Computed values

Task: estimate the r2SCAN+D4 result for AsBiTe3 (C2/m, monoclinic).
Answer: volume 32.4 Å³ per atom

Q: What does r2SCAN+rVV10 give for ORb2 (I4/m, tetragonal)?
A: The volume is 35.3 Å³ per atom.
When ORb2 (Fm-3m) is measured, the volume is 25.52 Å³/atom (diffraction).

Q: What does r2SCAN+D4 give for TiZn2 (R3m, rhombohedral)?
A: The volume is 14.9 Å³ per atom.
In the lab, TiZn2 (P63/mmc) shows a volume of 15.19 Å³/atom (diffraction).

Q: What does r2SCANh give for PtSSi (P2_1/c, monoclinic)?
A: The volume is 16.4 Å³ per atom.

Q: What does r2SCAN meta-GGA give for KO12Sb5Zn (R-3m, rhombohedral)?
A: The volume is 15.6 Å³ per atom.

Q: What does r2SCAN meta-GGA give for KCrF6 (R-3)?
A: The volume is 13.7 Å³ per atom.

Q: What does r2SCAN meta-GGA give for CoK2O2 (P2_1/c, monoclinic)?
A: The volume is 18.8 Å³ per atom.

Task: estimate the GGA-PBE result for CsInS2 (I4/mcm, tetragonal).
Answer: volume 31.9 Å³ per atom

Q: What does GGA-PBE give for Co2FeInSe4 (I2_12_12_1, orthorhombic)?
A: The volume is 22.6 Å³ per atom.

Task: estimate the GGA-PBE result for Cr3CsS5 (C2/m, monoclinic).
Answer: volume 20.1 Å³ per atom

Task: estimate the HSEsol result for Ga2LiNaTe4 (I-4, tetragonal).
Answer: volume 31.4 Å³ per atom

Q: What does r2SCAN+rVV10 give for FeF2·2H2O (C2/m)?
A: The volume is 8.4 Å³ per atom.